crystal & symmetry & system & method & remark & result & observed \\
\hline
chromium nitride (CrN) & P$\bar{6}$m2, hexagonal & +2.4% biaxial strain in the (11-20) plane & DFT-PBE & - & ε$_{zz}$ (z normal to the (11$\bar{2}$0) plane) -1.033 % & - \\
SiGe & P21/m & - & DFT-PBEsol & - & shortest Si–neighbor distance in the first coordination shell 2.350 Å; maximum first-shell bond length around silicon 2.406 Å & - \\
Al$_{2}$BaSi$_{2}$ & Pnma, orthorhombic & -1.5% biaxial strain in the (001) plane & PET-OMAD-S (machine-learned potential) & - & mean atomic volume 22.4 A^3/atom & unstrained Al2BaSi2 (Pnma): volume 23.16 Å³/atom (298 K, diffraction) \\
Bi$_{2}$Pt$_{3}$Se$_{2}$ & I2$_{1}$3, cubic & +1% uniaxial strain along [110] & DFT-PBE & - & calculated band gap 0.00 eV & - \\
Al2Pb & Fm-3m & - & DFT-r2SCAN & without LO-TO splitting & ω$_{max}$(Γ) 155 cm-1 & - \\
PtSbSe$_{3}$ & C2/m, monoclinic & - & DFT-PBEsol & doubtful: it includes the strain energy of another functional's geometry & formation energy from the elements -0.22 eV atom⁻¹ & - \\
Bi$_{2}$GeTe$_{4}$ & - & 2D sheet, +0.5% biaxial strain in its plane & DFT-PBEsol & - & calculated band gap 0.34 eV & - \\
Ir$_{2}$Si$_{2}$Tl & P$\bar{3}$m1, trigonal & - & TPSS & doubtful: it includes the strain energy of another functional's geometry & formation energy from the elements 0.03 eV atom⁻¹ & - \\
InSeTeTl & Ima2, orthorhombic & -2% biaxial strain in the (010) plane & DFT-PBEsol & - & unit-cell parameter a 6.797 Å; b lattice parameter 8.367 Å; cell parameter along the c axis 8.040 Å; crystallographic density D$_{x}$ 7.638 g/cm^3; ⟨d$_{NN}$⟩ 2.860 Å; shortest Tl–neighbor distance in the first coordination shell 3.398 Å & - \\
O$_{4}$TaV & I4$_{1}$md, tetragonal & -2% biaxial strain in the (001) plane & DFT-PBEsol & - & ε$_{zz}$ (z normal to the (001) plane) 1.808 % & - \\
trigonal tellurium & P3$_{2}$21, trigonal & - & DFT-r2SCAN & - & mean atomic volume 36.1 A^3/atom & volume 34.00 Å³/atom (diffraction) \\
FeMnTe$_{2}$ & - & 2D sheet, -1% uniaxial strain in its plane, at right angles to a shortest lattice vector & PW91 & - & density of states within about 0.2 eV of the Fermi energy 0.610 states/eV per atom; spin polarization near the Fermi level 53.72 %; highest spin magnetic moment among all atomic sites 2.075 μ_B & - \\
Sr2AlNbO6 & P4/mmm & - & LAK & doubtful & electron effective mass m* 0.44 m₀ & - \\
Na$_{2}$NiO$_{10}$V$_{3}$ & Pm, monoclinic & - & PBE+U & - & unit-cell parameter a 5.232 Å; b lattice parameter 3.621 Å; cell parameter along the c axis 11.60 Å; conventional unit cell angle β 90.10 deg & - \\
Al$_{3}$Mo & I4/mmm, tetragonal & +1.6% uniaxial strain along [110] & DFT-PBEsol & - & density of states within about 0.2 eV of the Fermi energy 0.794 states/eV per atom; mean Fermi velocity ⟨v$_{F}$⟩ 2.885 10⁵ m/s; energy relative to the unstrained structure 3.317 meV atom⁻¹; uniaxial stress (+ tensile, − compressive) 4.321 GPa & - \\
NaCrTeS4 & P2/m & - & PET-OMat-S (machine-learned potential) & - & compression modulus 33 GPa & - \\
rhombohedral barium titanate & - & -1.6% biaxial strain in the (10-10) plane & DFT-PBE & - & cell parameter along the c axis 6.985 Å; crystallographic density D$_{x}$ 5.819 g/cm^3; ⟨d$_{NN}$⟩ 2.059 Å; shortest O–neighbor distance in the first coordination shell 1.836 Å; maximum first-shell bond length around oxygen 1.922 Å; ε$_{zz}$ (z normal to the (10$\bar{1}$0) plane) 1.546 % & unstrained BaTiO3 (P4mm): density 6.04 g/cm³; unstrained BaTiO3 (R3m): a = 5.654, c = 6.954 Å (diffraction) \\
ordered GaTe$_{0.5}$Se$_{0.5}$ & Cm, monoclinic & +3% shear strain between [100] and [010] & LDA+SOC & - & density of states within about 0.2 eV of the Fermi energy 0.024 states/eV per atom & - \\
Al$_{9}$Fe$_{2}$K & P6/mmm, hexagonal & - & DFT-PBE & - & magnetization M 0.00 Bohr magnetons per atom & - \\
CoCu3 & Pmmm & - & DFT-PBE & - & magnetization M 0.37 Bohr magnetons per atom & - \\
Co$_{3}$FeNi$_{3}$Pt & P$\bar{4}$m2, tetragonal & - & vdW-DF-C09 & - & calculated band gap 0.00 eV & - \\
SnGe & F-43m & - & PET-MAD-S 1.6 (machine-learned potential) & - & mean atomic volume 29.1 A^3/atom & - \\
AgCu$_{2}$Pd$_{3}$Sn$_{2}$ & Pm, monoclinic & - & MACE-MPA-0 (machine-learned potential) & - & formation energy from the elements -0.26 eV atom⁻¹ & - \\
HgCd7S6Te2 & P3m1 & +2% biaxial strain in the (0001) plane & DFT-PBEsol & - & energy relative to the unstrained structure 5.388 meV atom⁻¹; mean in-plane normal stress in the tension-positive convention 1.714 GPa & - \\
CaTa2O6 & P42/mnm & - & SevenNet-0 (machine-learned potential) & - & lowest zone-centre optic mode frequency (negative when imaginary) 31.56 cm-1 & - \\
Sr2RuBiO6 & P4/mmm & - & DFT-r2SCAN & doubtful: it includes the strain energy of another functional's geometry & formation energy from the elements -1.92 eV atom⁻¹ & - \\
B2 cobalt aluminide & Pm$\bar{3}$m, cubic & at 3 GPa & DFT-PBEsol & - & mean atomic volume 11.2 A^3/atom & - \\
RuFeS4 & P2/m & - & DFT-r2SCAN & - & Θ$_{D}$ (elastic) 640.4 K & - \\
ordered W$_{0.75}$Mo$_{0.25}$S$_{2}$ & P$\bar{6}$m2, hexagonal & +1% uniaxial strain along [1-100] & PBE+D3(BJ) & - & unit-cell parameter a 3.175 Å; cell parameter along the c axis 24.23 Å; crystallographic density D$_{x}$ 7.141 g/cm^3; ⟨d$_{NN}$⟩ 2.405 Å; shortest S–neighbor distance in the first coordination shell 2.400 Å; maximum first-shell bond length around sulfur 2.415 Å & - \\
ordered Sn$_{0.4}$Si$_{0.6}$ & Imm2, orthorhombic & - & DFT-PBEsol & doubtful & density of states within about 0.2 eV of the Fermi energy 0.054 states/eV per atom & - \\
MoTa$_2$CN$_2$ & #38 & - & PET-MAD-S 1.6 (machine-learned potential) & - & isotropic shear modulus μ (Hill approximation) 166.9 GPa; polycrystalline Young's modulus (Hill) 420.9 GPa & - \\
Au$_{2}$N$_{3}$PRb$_{2}$Zr$_{2}$ & Fmm2, orthorhombic & - & PET-OMAD-S (machine-learned potential) & - & mean atomic volume 24.9 A^3/atom & - \\